DFT results

formula	symmetry	case	theory	average volume per atom [A^3/atom]	measured
Rb₃Mn₄F₁₂	Im3̄m, No. 229	-	r2SCAN	15	-
CaNiBN	P4/nmm, No. 129	-	r2SCAN	12	-
NiPd₂Zn	I4/mmm, No. 139	-	r2SCAN	13	-
Li₂AgNbO₄	I4̄2m, No. 121	-	r2SCAN	13	-
Mg₂PtH₄	I4/mmm, No. 139	-	r²SCANh	10	-
La₂Ti₂Ge₂O₁₁	C2/m, No. 12	-	r2SCAN	12	-
Cs₂LiMnCl₆	C2/m, No. 12	-	r²SCAN+U+rVV10	27	-
NaTa₂BS₂	R3̄m, No. 166	ISPIN = 1	r2SCAN	16	-
Si₂O₃(OH)₂·2H₂O	Cc, No. 9	-	r²SCAN+rVV10	12	-
Cs(PF₆)He₂	Fm3̄m, No. 225	-	r²SCAN0	19	-
Na₃BiS₃	R3c, No. 161	-	PBE	23	-
Ba₂SrTeO₆	C2/m, No. 12	-	HSEsol	15	-
TbMg₂	P6/mmm, No. 191	-	PBE	26	TbMg2 (P63/mmc): volume = 26.26 Å³/atom (diffraction)
Sr₂ZnAs₂	Pmmn, No. 59	-	r2SCAN	27	-
KVBr₃	Pnma, No. 62	-	r²SCAN+rVV10	28	-
FeF₃	P6₃22, No. 182	-	HSE06	12	FeF3 (R-3c): volume = 12.98 Å³/atom (diffraction)
Fe₂NiB	Pnma, No. 62	-	PBE	10	-
Cs₃Au₂I	Cmmm, No. 65	-	r²SCAN+rVV10	41	-
AlP	Cmc2₁, No. 36	-	HSEsol	21	-
CsLi(BF₄)₂	R3̄, No. 148	-	HSE06	15	-
FeCrF₆	P2₁/c, No. 14	-	HSE06	13	-
Ba₂YCu₃O₈	P4/mmm, No. 123	-	r2SCAN	12	-
K₂CuPdCl₅	P4/mmm, No. 123	-	r2SCAN	25	-
RbSbO₂	C2/c, No. 15	-	PBEsol	21	-